Computed values

Cu₂In₃Sn (#38), external pressure of 1.5 GPa
functional: LDA
mean atomic volume: 19.4 Å³ per atom

Mg2InAlO5 (P63/mmc)
functional: GGA-PBEsol
mean atomic volume: 11.4 Å³ per atom

Pb₂NiF₆ (#64)
functional: PBE+U
mean atomic volume: 16.2 Å³ per atom

LaGaO3 (Imma)
functional: vdW-DF-cx
mean atomic volume: 11.9 Å³ per atom
expt.: LaGaO3 (Pnma): volume = 11.74 Å³/atom (diffraction)